Crystal & Space group & Case & Functional & Remark & Result & lab value \\
\hline
Sn$_{2}$Hf$_{2}$O & P4/mmm, no. 123 & - & r2SCAN meta-GGA & - & density of states N(E) averaged over approximately E$_{F}$ ± 0.2 eV 0.348 states/eV per atom & - \\
Sn$_{2}$Si$_{4}$GeC & Cmm2, no. 35 & - & HSE06 hybrid DFT & - & theoretical bandgap 0.00 eV & - \\
ordered Cd$_{0.25}$Hg$_{0.25}$Zn$_{0.5}$S & Cm, no. 8 & under 2 GPa pressure & HSE06 hybrid DFT & - & lowest zone-center optical phonon frequency (negative if imaginary) 30.22 1/cm & - \\
TiSnF$_{6}$ & Fm$\bar{3}$m, no. 225 & - & r2SCAN meta-GGA & - & hole effective mass (harmonic mean over directions) 0.661 m0 & - \\
ordered Ba$_{0.5}$Sr$_{0.5}$AgP & P$\bar{3}$m1, no. 164 & - & PBEsol+D3(BJ) & - & ΔH$_{f}$ -0.80 eV/atom & - \\
W3VN4 & Pm & - & HISS+SOC & - & density of states N(E) averaged over approximately E$_{F}$ ± 0.2 eV 0.286 states/eV per atom & - \\
L21 FeCo$_{2}$Si & - & - & r2SCAN meta-GGA & - & ΔH$_{f}$ -0.43 eV/atom & formation enthalpy = -154 kJ/mol, or -0.398 eV/atom (powder, 298 K, high-temperature direct synthesis calorimetry) \\
SnCd$_{3}$Te$_{4}$ & I$\bar{4}$2m, no. 121 & - & r2SCAN meta-GGA & - & lowest zone-center optical phonon frequency (negative if imaginary) 26.01 1/cm & - \\
In5P4Sb & R3m & - & optB86b-vdW & - & cell volume per atom 27.7 Å3/atom & - \\
AlGa$_{2}$N$_{2}$P & P3m1, no. 156 & - & GGA-PBEsol & - & ΔH$_{f}$ -0.53 eV/atom & - \\
Sn$_{2}$NaAgCl$_{6}$ & R3, no. 146 & - & GGA-PBEsol & - & lowest zone-center optical phonon frequency (negative if imaginary) 39.81 1/cm; mean high-frequency relative permittivity 4.164; n$_{∞}$ (orientational average) 2.041; signed birefringence (n$_{ε}$ − n$_{ω}$) -0.040 & - \\
NiCaO$_{2}$ & Cmcm, no. 63 & - & r2SCAN meta-GGA & doubtful; without LO-TO splitting & top zone-centre optical mode 712 1/cm & - \\